Calculated properties

## perovskite LuGaO3 (space group Pnma)
DFT-HSE06 results
computed min. direct gap: 5.72 eV
volumetric mass density: 9.08 g/cm³
energy relative to competing phases: 48 meV per atom
experimental value: LuGaO3 (phase not stated): density = 8.8 g/cm³

## YMoO₃ (space group R3̄)
r2SCAN+U results
computed min. direct gap: 3.79 eV

## barium calcium tungstate (space group I4/m)
DFT-HSE06 results
computed min. direct gap: 4.43 eV
computed band gap in the presence of spin-orbit coupling: 4.39 eV
volumetric mass density: 6.68 g/cm³
energy relative to competing phases: -65 meV per atom
experimental value: optical gap = 3.6 eV (at room temperature, from the onset of optical absorption), band gap = 3.6 eV (powder, diffuse reflectance)

## Lu(SH)S (space group Cmc2₁)
DFT-HSE06 results
computed min. direct gap: 3.52 eV
computed band gap in the presence of spin-orbit coupling: 2.94 eV

## Ba₄InSbO₈ (space group Cmmm)
DFT-HSE06 results
computed min. direct gap: 4.35 eV
computed band gap in the presence of spin-orbit coupling: 4.21 eV

## Pb2HgO2I2 (space group C2/m)
DFT-HSE06 results
computed min. direct gap: 2.87 eV

## Sb3TeI4Cl3 (space group P3m1)
vdW-DF3-opt2 results
computed min. direct gap: 1.86 eV

## LiCaGaN₂ (space group P2₁/c)
DFT-HSE06 results
computed min. direct gap: 3.50 eV

## CaWN₃ (space group C2/m)
DFT-r2SCAN results
computed min. direct gap: 0.93 eV

## In₂AlN₃ (space group Cmc2₁)
DFT-HSE06 results
computed min. direct gap: 1.76 eV
computed band gap in the presence of spin-orbit coupling: 1.76 eV

## MgTiN2 (space group R32)
DFT-HSE06 results
computed min. direct gap: 1.48 eV

## InMoO₄ (space group Cmmm)
r2SCAN+rVV10 results
computed min. direct gap: 0.86 eV

## LiMnFeO₄ (space group Imma)
r2SCAN+U results
computed min. direct gap: 2.11 eV

## Ag4O3 (space group I41/amd)
DFT-HSE06 results
computed min. direct gap: 1.40 eV

## CaGeN₂ (space group R3̄m)
DFT-HSE06 results
computed min. direct gap: 3.08 eV

## MgZn₂Se₃ (space group Cc)
r2SCANh results
computed min. direct gap: 2.90 eV
volumetric mass density: 4.55 g/cm³
energy relative to competing phases: 12 meV per atom

## Be₂SnSiP₄ (space group I4̄)
DFT-HSE06 results
computed min. direct gap: 1.89 eV
computed band gap in the presence of spin-orbit coupling: 1.60 eV
volumetric mass density: 3.31 g/cm³
energy relative to competing phases: 23 meV per atom

## ZnGaGeAs₃ (space group Cm)
DFT-HSE06 results
computed min. direct gap: 0.71 eV
computed band gap in the presence of spin-orbit coupling: 0.58 eV

## PrAsO₃ (space group P2₁/m)
DFT-HSE06 results
remark: 4f levels left out
computed min. direct gap: 3.93 eV
computed band gap in the presence of spin-orbit coupling: 3.93 eV

## SrHgAs₂O₇ (space group P1̄)
DFT-HSE06 results
computed min. direct gap: 3.26 eV

## Ag₂HgGeTe₂S₂ (space group Pmn2₁)
DFT-HSE06 results
computed min. direct gap: 1.16 eV
computed band gap in the presence of spin-orbit coupling: 1.07 eV

## CsCuO (space group Cmcm)
DFT-HSE06 results
computed min. direct gap: 2.22 eV
computed band gap in the presence of spin-orbit coupling: 2.20 eV

## Zn₂InPN₄ (space group Pc)
DFT-HSE06 results
computed min. direct gap: 3.07 eV

## AgZnInTe₃ (space group C222)
DFT-HSE06 results
computed min. direct gap: 1.02 eV
computed band gap in the presence of spin-orbit coupling: 0.79 eV